Calculated properties

trigonal LiGdCu2P2 (lithium gadolinium copper phosphide) (space group P-3m1); r²SCAN; mean atomic volume: 15.1 Å3/atom
trigonal La9Co2Sn3 intermetallic (space group P-3m1); r²SCAN; mean atomic volume: 30.5 Å3/atom
hexagonal ErFe3Co2 intermetallic (space group P6/mmm); r²SCAN; mean atomic volume: 14.3 Å3/atom
NaPtCu (space group Imma); r²SCAN+rVV10; mean atomic volume: 16.0 Å3/atom
orthorhombic BaY2ZnO5 (barium yttrium zinc oxide) (space group Pnma); r²SCAN+rVV10; mean atomic volume: 13.7 Å3/atom [observed: volume = 13.81 Å³/atom (diffraction)]
triclinic BaV8O21 (barium vanadium oxide) (space group P-1); HSE; mean atomic volume: 13.3 Å3/atom
tetragonal LaMgPdSi2 (lanthanum magnesium palladium silicide) (space group P4/nmm); r²SCAN; mean atomic volume: 20.1 Å3/atom
rhombohedral Sc4N3 (scandium nitride) (space group R-3m); r²SCAN; mean atomic volume: 13.4 Å3/atom
orthorhombic Bi3NbO7 (bismuth niobium oxide) (space group C222_1); r²SCAN; mean atomic volume: 14.9 Å3/atom
sulvanite-type copper tantalum telluride; r²SCAN+rVV10; mean atomic volume: 26.5 Å3/atom
Cu3PO4 (space group C2/m), no spin; r²SCANh; mean atomic volume: 11.2 Å3/atom
Au3Ga(NO2)4(NO3)16 (space group P-1); HSE06+D3; mean atomic volume: 13.1 Å3/atom